Simulation summary

1. tetragonal Ti2VZn in No. 123: HSE theoretical band gap E_g 0.00 eV
2. tetragonal NaPdPS4 in No. 140: r²SCAN V/N 23.8 Å³ per atom; vs lab value: volume = 23.33 Å³/atom (diffraction)
3. orthorhombic Mo3CuAl2 in No. 38: HSE12+SOC density of states N(E) averaged over approximately E_F ± 0.2 eV 0.448 states/eV per atom
4. monoclinic La2YRh3C6 in No. 5: rev-vdW-DF2 density of states N(E) averaged over approximately E_F ± 0.4 eV 0.208 states/eV per atom
5. AlB5P5As in Pm, +2% uniaxial strain along [010]: r²SCAN V/N 13.6 Å³ per atom
6. CsKLi2Se2 in P4mm: r²SCAN V/N 27.5 Å³ per atom
7. trigonal BaLaAu2Zn2 in No. 164: HSE formation energy per atom -0.62 eV per atom
8. γ-titanium monoaluminide in No. 123: GGA-PBEsol density of states N(E) averaged over approximately E_F ± 0.4 eV 0.900 states/eV per atom